Compound & Space group & System & Method & Remark & Result & observed \\
\hline
rhombohedral InGa$_{2}$B$_{2}$P$_{5}$ & R3m & - & PET-OMAD-S+D3(BJ) (machine-learned potential) & - & volume per atom 17 Å^3/atom & - \\
tetragonal HfPd$_{14}$Al & P4/mmm & neutral C interstitial, 32-atom cell, from the pure elements & MS-B86bl & doubtful: it includes the strain energy of another functional's geometry & formation energy 0.7 eV & - \\
CaN6 & Fddd & - & DFT-HSE06 & - & cell parameter a 5.923 Å; length of lattice vector b 11.09 Å; length of lattice vector c 11.46 Å & a = 5.954, b = 11.036, c = 11.331 Å (single crystal, single-crystal X-ray diffraction, on the paper's own axes) \\
monoclinic La$_{8}$P$_{4}$S$_{3}$ & C2/m & - & DFT-PBEsol & - & bulk modulus B$_{0}$ 73 GPa & - \\
orthorhombic Nb$_{2}$Tl$_{5}$S$_{4}$Cl$_{9}$ & Immm & Pb-on-Tl substitution (6-fold site), 1 in 10 & DFT-r2SCAN & - & calculated widest DOS gap near the Fermi level E$_{F}$ 1.602 eV; calculated HOMO-LUMO energy gap ΔE$_{HL}$ 0.000 eV & - \\
monoclinic BaScCuSe$_{3}$ & P2$_{1}$/m & - & DFT-PBEsol & - & Debye characteristic temperature from elastic data 267.8 K & - \\
Hf4Mn & I4/m & - & DFT-r2SCAN & - & average DOS within approximately ±0.2 eV of the Fermi level 0.846 states/eV per atom & - \\
monoclinic NbFeSe$_{2}$ & P2$_{1}$/c & - & rVV10 & - & volume per atom 20 Å^3/atom & - \\
orthorhombic K$_{2}$AuBi & Cmcm & Si-on-Bi substitution, 1 in 8 & r2SCAN+D3(BJ)-ATM & - & calculated HOMO-LUMO energy gap ΔE$_{HL}$ 0.398 eV & - \\
(100)-oriented orthorhombic InAl$_{2}$As$_{3}$ surface & Pmn2$_{1}$ & 4.1 Å film & DFT-r2SCAN & - & electron affinity (EA) 3.6 eV & - \\
YbPd2Si2 & I4/mmm & neutral Yb vacancy, 25-atom cell & MS-B86bl & - & average DOS within approximately ±0.4 eV of the Fermi level 0.507 states/eV per atom & - \\
(010)-oriented orthorhombic argentic fluoride surface & Pbcn & 15.9 Å film & DFT-r2SCAN & - & calculated band-gap energy 0.0 eV & bulk AgF2 (alpha-AgF2, Pbca): band gap 2.2 eV (ceramic, spectroscopic ellipsometry) \\
orthorhombic Ga$_{2}$BN$_{2}$P & Imm2 & - & DFT-HSE06 & - & electron effective mass 0.34 m₀ & - \\
Mg2AlIn3Te8 & C2 & - & PET-OMAD-S (machine-learned potential) & - & arithmetic mean of the Voigt and Reuss shear moduli 13.24 GPa; Young's modulus (Voigt–Reuss–Hill average) 33.65 GPa; frequency of the highest optical mode at Γ in the computed cell 307.6 cm-1; alloy formation enthalpy from the Ama2 parent compounds MgAl$_{2}$Te$_{4}$ and MgIn$_{2}$Te$_{4}$ 0.016 meV/atom; Poisson's ratio ν$_{H}$ in the Hill approximation 0.271; polycrystalline P-wave velocity 2.877 km s⁻¹ & - \\
monoclinic SnSi$_{2}$Se$_{6}$ & C2/c & - & DFT-PBEsol & - & calculated band-gap energy 1.1 eV & - \\
tetragonal VWSn & I4/mmm & - & DFT-r2SCAN & - & cell parameter a 3.183 Å; length of lattice vector c 21.23 Å; density 10.91 g/cc; mean nearest-neighbour (NN) spacing 2.698 Å; smallest interatomic separation 2.640 Å & - \\